- Ba2InSnAs [P21/m]: r2SCAN (remark: doubtful: a label or description may not fit the structure that was computed) cell length a 8.306 Å, unit-cell parameter c 8.659 Å
- MnReIr8 [P4/m], magnetic configuration: parallel: PBEsol cell length a 6.026 Å, unit-cell parameter c 3.816 Å, crystallographic density D_x 21.32 g/cm^3, mean nearest-neighbour distance 2.674 Å
- H4CuO2Cl2 [Pmna], at 5 GPa: r2SCAN+D3(BJ) cell length a 7.713 Å, cell parameter along the b axis 3.494 Å, unit-cell parameter c 6.868 Å, crystallographic density D_x 3.058 g/cm^3, mean nearest-neighbour distance 1.313 Å, shortest Cl–neighbor distance in the first coordination shell 2.016 Å [observed: H4CuO2Cl2 (eriochalcite, orthorhombic, Pmna) at ambient pressure: density 2.51 g/cm³; H4CuO2Cl2 (Pmna): a = 8.04, b = 3.724, c = 7.359 Å (100 K, diffraction, on the paper's own axes)]
- AgGaTe2 [I-42d], uniaxially strained by -0.5% along [110]: HSE06 cell length a 6.358 Å, unit-cell parameter c 12.19 Å, crystallographic density D_x 5.835 g/cm^3, mean nearest-neighbour distance 2.678 Å, shortest Te–neighbor distance in the first coordination shell 2.640 Å, longest Te–X distance (X = first-shell neighbor) 2.795 Å [observed: unstrained AgGaTe2 (chalcopyrite, I-42d): a = 6.301, c = 11.96 Å (298 K), density 6.08 g/cm³ (298 K)]
- HgMg2S2Te [P3m1]: r2SCAN cell length a 4.236 Å, unit-cell parameter c 20.76 Å, crystallographic density D_x 4.541 g/cm^3, mean nearest-neighbour distance 2.530 Å, shortest Te–neighbor distance in the first coordination shell 2.709 Å, longest Te–X distance (X = first-shell neighbor) 2.844 Å
- ordered Cd0.6Hg0.4S [Imm2]: HSE06 cell length a 4.178 Å, cell parameter along the b axis 20.87 Å, unit-cell parameter c 5.910 Å, crystallographic density D_x 5.793 g/cm^3, mean nearest-neighbour distance 2.554 Å, shortest S–neighbor distance in the first coordination shell 2.551 Å
- Ba4O3 [R-3m]: r2SCAN cell length a 3.946 Å, unit-cell parameter c 40.74 Å, crystallographic density D_x 5.416 g/cm^3, mean nearest-neighbour distance 2.685 Å, shortest Ba–neighbor distance in the first coordination shell 2.636 Å, longest Ba–X distance (X = first-shell neighbor) 2.887 Å
- Ta4MoRuC2N4 [Cm], +1% (001) biaxial strain: r2SCAN cell length a 10.33 Å, cell parameter along the b axis 5.871 Å, unit-cell parameter c 5.363 Å, crystallographic density D_x 11.86 g/cm^3, mean nearest-neighbour distance 2.047 Å, shortest Ru–neighbor distance in the first coordination shell 2.044 Å